Computed values

Compound  Space group  Case  Functional  Mean atomic volume [A^3/atom]  expt.
trigonal SrZn7O8  P3m1  -  MACE-MPA-0+D3(BJ) (machine-learned potential)  13.1  -
Ti4IrNi3  R-3m  -1.6% biaxial strain in the (0001) plane  PET-OMat-S (machine-learned potential)  13.8  -
orthorhombic Sn2SiGeO8  Pmma  -  DFT-r2SCAN  10.3  -
monoclinic calcium selenite (CaSeO3)  P2_1/c  (010) in-plane biaxial strain of -1.5%  MACE-MPA-0 (machine-learned potential)  14.7  -
orthorhombic Ca2YPt2PdGa3  Amm2  at 3 gigapascals  SCAN+rVV10  18.7  -
hexagonal platinum(IV) sulfide (PtS2)  P6_3mc  -  r²SCAN+rVV10  19.3  PtS2 (P-3m1): volume 18.26 Å³/atom (diffraction)
HfZn3AlGa2  C2/m  C2/m order with 67% unlike pairs  PET-MAD-S 1.6 (machine-learned potential)  17.8  -
tetragonal VNi  P4/mmm  -  PET-OMat-S (machine-learned potential)  11.9  -